Rb2OsBr6 (Fm-3m): calculated and measured properties

### Lattice constant a
| source | value | notes |
|---|---|---|
| PBEsol | 10.33 Å | calculated |
| lab | 10.39 Å | - |
| lab | 10.427 Å | single crystal, 250 K, single-crystal X-ray diffraction |